[r2SCAN] tetragonal Li₂TlAsSe₄ (I4̄2m): Debye characteristic temperature from elastic data = 181.5 K
[PBEsol] monoclinic Ga₃Al₂N₂Sb₃ (Cm): Debye characteristic temperature from elastic data = 262.2 K
[HSE06] triclinic AgAlSiTeSe₃ (P1): Debye characteristic temperature from elastic data = 221.5 K
[HSE06] rhombohedral Cs₃Rb₂CuBiSb (R3m): Debye characteristic temperature from elastic data = 108.9 K
[PBEsol] rhombohedral LaAuO (R3̄m): Debye characteristic temperature from elastic data = 221.7 K
[PBEsol] CuBiSF2 (Cmcm): Debye characteristic temperature from elastic data = 193.9 K
[r2SCAN] orthorhombic V₄Mo₂MnFe (Pmm2): Debye characteristic temperature from elastic data = 505.3 K
[PBEsol] tetragonal Zr₂InAl (P4/mmm): Debye characteristic temperature from elastic data = 348.3 K
[optPBE-vdW] tetragonal SrCaAg (I4mm): Debye characteristic temperature from elastic data = 178.3 K
[PBEsol] orthorhombic TiCo (Cmcm): Debye characteristic temperature from elastic data = 443.9 K; vs lab value: TiCo (Pm-3m): Debye temperature = 400 K (from elastic constants, quoted from Siethoff)
[r2SCAN] CaMgTi4O8 (Amm2): Debye characteristic temperature from elastic data = 680.1 K
[r2SCAN] monoclinic InAu₂SbBi₂ (Cm) (remark: doubtful: it relaxed to a cell whose proportions differ from the given one's by over 8%): Debye characteristic temperature from elastic data = 81.14 K
[PBEsol] orthorhombic RbKCdSi (Amm2): Debye characteristic temperature from elastic data = 167.4 K
[PBEsol] tetragonal CoPtAl₂ (P4/mmm): Debye characteristic temperature from elastic data = 450.6 K
[PET-OMat-S (machine-learned potential)] Sr4Al3In (Pm): Debye characteristic temperature from elastic data = 217.2 K
[PBEsol] PbSnSTe (Cm): Debye characteristic temperature from elastic data = 196.4 K
[PET-OMAD-S (machine-learned potential)] tetragonal Hf₂SiGe (P4/mmm): Debye characteristic temperature from elastic data = 288.3 K
[PET-OMat-S (machine-learned potential)] orthorhombic BaIrAl₄ (Pmma): Debye characteristic temperature from elastic data = 336.4 K
[MACE-MPA-0 (machine-learned potential)] triclinic ZrSnGeSiO₈ (P1): Debye characteristic temperature from elastic data = 236.7 K
[PBEsol] orthorhombic FeAl₅ (Pmma): Debye characteristic temperature from elastic data = 557.3 K
[PBEsol] monoclinic CaNi₂In₂ (C2/m): Debye characteristic temperature from elastic data = 250.0 K
[PET-OMat-S (machine-learned potential)] orthorhombic FeRu₃CoNi₂ (Amm2): Debye characteristic temperature from elastic data = 480.4 K
[r2SCAN] monoclinic Zr₆N₅O (C2/m): Debye characteristic temperature from elastic data = 627.0 K
[PET-OMAD-S (machine-learned potential)] Sn3Si2 (Imma): Debye characteristic temperature from elastic data = 229.6 K